First-principles data

Calculations on HfZrTiN2 (space group Cm) with SOGGA yield an atomic volume of 13 Å^3/atom.
With r2SCAN, we obtain for In4Ga2Sb3As3 (space group P-4m2, No. 115) an atomic volume of 30 Å^3/atom.
With PBEsol, we obtain for La3SnN2 (space group I4/mmm, No. 139) an atomic volume of 24 Å^3/atom.
Calculations on MgHf3N (space group Pm-3m, No. 221) with LDA yield an atomic volume of 17 Å^3/atom.
With PBEsol, we obtain for Ti2BAs (space group Cmcm, No. 63) an atomic volume of 13 Å^3/atom.
With rMS-RPBEl, we obtain for SrNiH6 (space group R-3m) an atomic volume of 10 Å^3/atom.
With r2SCAN, we obtain for CaCuFeGe2 (space group I-4m2, No. 119) (+2.4% (001) biaxial strain) (remark: not the ground state) an atomic volume of 18 Å^3/atom.
With r2SCAN, we obtain for ordered Li2Sn0.5Si0.5S3 (space group P1, No. 1) (uniaxial [100] strain of +1.5%) an atomic volume of 21 Å^3/atom.
With PBEsol, we obtain for BaAl4S7 (space group C2/c) an atomic volume of 25 Å^3/atom. In experiments on BaAl4S7 (Pmn21), the volume is 22.61 Å³/atom (293 K, diffraction).
Calculations on Zn2InSb2 (space group I4/mmm) with MACE-MPA-0 (machine-learned potential) yield an atomic volume of 26 Å^3/atom.
Calculations on La3CdO (space group Pm-3m, No. 221) with PBEsol yield an atomic volume of 25 Å^3/atom.
With rVV10, we obtain for C4H5N3O2 (space group P1, No. 1) (under 1.5 GPa) (remark: doubtful: it relaxed to a cell whose proportions differ from the given one's by over 8%) an atomic volume of 9 Å^3/atom. When C4H5N3O2 (P1) at ambient pressure is measured, the volume is 9.69 Å³/atom (105 K, diffraction).
With PET-OMAD-S+D3(BJ) (machine-learned potential), we obtain for ordered Ga0.625Al0.375Te0.125Se0.875 (space group P3m1, No. 156) (under 6 GPa) an atomic volume of 21 Å^3/atom.
With PBEsol, we obtain for MnAs2O6 (space group P-31m, No. 162) an atomic volume of 10 Å^3/atom.
With SevenNet-l3i5 (machine-learned potential), we obtain for Ca2CdH6 (space group I4/mmm, No. 139) (remark: doubtful: it relaxed to a cell whose proportions differ from the given one's by over 8%) an atomic volume of 12 Å^3/atom.
Calculations on C12H12S4 (space group P2_1/c, No. 14) with rVV10 yield an atomic volume of 10 Å^3/atom. In experiments on C12H12S4 (P21/c), the volume is 10.66 Å³/atom (296 K, diffraction).
With rVV10, we obtain for C14H16N2Te6 (space group P-1) (at 4 GPa) an atomic volume of 12 Å^3/atom.
Calculations on SnGe5 (space group P21/m) (+1.5% biaxial strain in the (001) plane) with MACE-MPA-0 (machine-learned potential) yield an atomic volume of 26 Å^3/atom.
With r2SCAN, we obtain for SnSi2O6 (space group C222, No. 21) an atomic volume of 16 Å^3/atom.
With PBEsol, we obtain for Li2MgSnS4 (space group I-4, No. 82) an atomic volume of 22 Å^3/atom.
Calculations on Ta4W2Mo3 (space group P-3m1, No. 164) with SOGGA yield an atomic volume of 16 Å^3/atom.
Calculations on GdAgOSe (space group P4/nmm) with PBEsol yield an atomic volume of 18 Å^3/atom.
With EAM (force field), we obtain for purple plague (AuAl2) (space group Fm-3m) (+2% biaxial strain in the (111) plane) an atomic volume of 19 Å^3/atom. When unstrained AuAl2 (Fm-3m) is measured, the volume is 18.00 Å³/atom (diffraction).
Calculations on Ti3RuCoCu (space group I4/mmm, No. 139) (-1.5% (001) biaxial strain) with PET-OMat-S (machine-learned potential) yield an atomic volume of 14 Å^3/atom.
With r2SCAN+rVV10, we obtain for YNi2 (space group Fd-3m) an atomic volume of 15 Å^3/atom. When YNi2 (Fd-3m) is measured, the volume is 15.26 Å³/atom (diffraction).
Calculations on ordered Ga0.75Al0.25As (space group Cm, No. 8) with LDA yield an atomic volume of 22 Å^3/atom.
Calculations on FePd3Ni4 (space group Immm, No. 71) with PET-OMat-S (machine-learned potential) yield an atomic volume of 13 Å^3/atom.
With r2SCAN, we obtain for HfPd2Te3Se3 (space group P3m1, No. 156) an atomic volume of 26 Å^3/atom.
Calculations on Hf3NbC2Si2 (space group P3m1, No. 156) (uniaxial [1-100] strain of +4.5%) with PBEsol yield an atomic volume of 15 Å^3/atom.
Calculations on CeCu2Sn2 (space group I4/mmm, No. 139) with PBEsol yield an atomic volume of 20 Å^3/atom.
With LDA, we obtain for Ag2AuSn (space group P3m1, No. 156) an atomic volume of 18 Å^3/atom.
With BEEF-vdW, we obtain for FeIr3Ga4 (space group Im-3m, No. 229) an atomic volume of 14 Å^3/atom.